Simulation summary

formula	space group	system	theory	remark	ionisation energy [eV]	observed
aluminum chloride	C2/m, #12	freestanding sheet, 2-layer slab	HSE06@PBE	-	8.8	-
carbon	-	O_C defect in a sheet, on 1 of 32 sublattice sites	PW91	-	4.0	-
zirconium germanate	-	(001) thin film, ~10 Å thick, outermost O replaced by Se	PBE0@PBE	-	5.6	-
Te₂GeO₆(010)	P2₁/c, #14	thickness t = 6.9 Å	PBEsol+D3(BJ)	-	6.5	-
HfSSe	P3m1, #156	freestanding sheet, 4-layer slab	rSCAN	doubtful	6.0	-
YScN₂(110)	P4/mmm, #123	thickness t = 9.5 Å	DFT-HSE06	-	3.7	-
tetragonal hafnium oxide(100)	-	thickness t = 3.6 Å	LAK	-	6.4	-
ZnSnBr6	-	sheet	HSEsol	-	8.1	-
PbCdTe2	R-3m	(11-20) surface, 4.5 Å film	RPBE	-	4.7	-
PbSnTe₂(110)	P4/mmm, #123	thickness t = 6.4 Å	DFT-HSE06	-	4.5	-
SiGe	C2/m	(100) surface, 11.9 Å film, hydrogen-capped	DFT-PBE	-	4.4	-
MgO2	R-3m	(11-20) surface, 6.3 Å film	DFT-r2SCAN	-	5.0	-
ordered Mg₀.₂₅Zn₀.₇₅O(112̄0)	P3m1, #156	thickness t = 4.9 Å	HSE06@PBE	-	7.3	-
ordered ZnSe₀.₅Te₀.₅(100)	Pmn2₁, #31	thickness t = 4.1 Å	HSE06@PBE	-	6.4	-
Hg₃S₂Te(112̄0)	P3m1, #156	thickness t = 4.4 Å	DFT-PBEsol	-	5.3	-
Ga₃AsSb₂(100)	I4̄m2, #119	thickness t = 8.5 Å	DFT-PBEsol	-	4.6	-
zinc-blende gallium phosphide(110)	F4̄3m, #216	thickness t = 9.7 Å	DFT-PBE	-	5.3	ionisation energy = 6.01 eV ((110) face)
Ga2AlAs3	Imm2	(100) surface, 4.0 Å film	PBE+D3(BJ)	-	5.3	-
Ga₃P₂As(112̄0)	P3m1, #156	thickness t = 7.7 Å	DFT (LDA)	-	5.4	-
GaInAsSb(112̄0)	P3m1, #156	thickness t = 4.3 Å	DFT-HSE06	-	5.6	-
rock-salt zinc oxide(001)	-	thickness t = 14.9 Å	PW91	-	5.2	ZnO (P63mc): ionisation energy = 7.92 eV
CdHgSTe(112̄0)	R3m, #160	thickness t = 8.7 Å	DFT-PBE	-	5.3	-
MoSeTe	Pmma	sheet, 1 layer	PBE+D3(BJ)	-	5.0	-
rock-salt lead selenide(110)	Fm3̄m, #225	thickness t = 13.1 Å	DFT-PBE	-	4.6	-
ordered PbS₀.₅Se₀.₅	-	freestanding sheet	WC	doubtful	4.3	-
AlIn₃Ga₂Se₆	-	freestanding sheet	LAK	doubtful	6.1	-
AlCu₂InO₄(112̄0)	P3̄m1, #164	thickness t = 6.2 Å	DFT-PBE	-	4.7	-
PbSnO₂	Pmma, #51	freestanding sheet, 2-layer slab	r2SCAN+rVV10	-	4.4	-
zinc-blende beryllium telluride(110)	-	thickness t = 9.9 Å	LAK	-	5.4	-
cubic gallium nitride(110)	-	thickness t = 6.3 Å	PBEsol+D3(BJ)	-	5.7	GaN (P63mc): ionisation energy = 7.5 eV (p-type; sum of electron affinity and band gap)
strontium sulfide	-	(001) thin film, ~12 Å thick, outermost Sr replaced by Mg	revPBE	-	5.9	-
In₃AsSb₂(100)	I4̄m2, #119	thickness t = 9.1 Å	DFT (LDA)	-	4.8	-